Simulation summary

When trigonal KMgLaH6 in P3m1 is calculated with GGA-PBEsol, the calculated energy band gap is 2.7 eV.
We ran LDA on trigonal Cd3SeTe2 in P3m1 (-2.4% uniaxial strain along [0001]) (remark: without LO-TO splitting) and found that its highest-frequency Γ mode without LO–TO splitting is 191 cm^-1.
When LiLaZn4Ge4 in P4mm (+3% uniaxial strain along [110], other dimensions held) is calculated with GGA-PBEsol, the average nearest-neighbor distance ⟨dNN⟩ is 2.619 Å, the d_min(Ge–first shell) is 2.403 Å and the longest Ge bond length in the first coordination shell is 2.625 Å.
Experiment gives NaCl (Fm-3m) a volume of 22.43 Å³/atom (diffraction). We ran LAK on rock-salt sodium chloride in Fm-3m and found that its average volume per atom is 21 Å³/atom.
When tetragonal Li4BaN2 in I4_1/amd (+1% biaxial strain in the (110) plane) is calculated with GGA-PBEsol, the unit-cell parameter a is 3.834 Å, the c lattice constant is 28.31 Å, the density is 3.083 g/cm³, the average nearest-neighbor distance ⟨dNN⟩ is 2.102 Å, the d_min(Li–first shell) is 1.922 Å and the longest Li bond length in the first coordination shell is 2.264 Å.
When Sn2OF2 in C2/m (+0.8% biaxial strain in the (100) plane) is calculated with HSE06 (remark: doubtful: the cell may not be fully relaxed), the calculated direct band gap is 3.492 eV.
We ran PBE+SOC on rock-salt yttrium antimonide (at 2 GPa) and found that its calculated energy band gap is 0.0 eV.
In the lab, SnO2 (P42/mnm) shows a volume of 11.92 Å³/atom (diffraction). We ran rigid-ion Morse (force field) on columbite-type tin dioxide and found that its average volume per atom is 12 Å³/atom.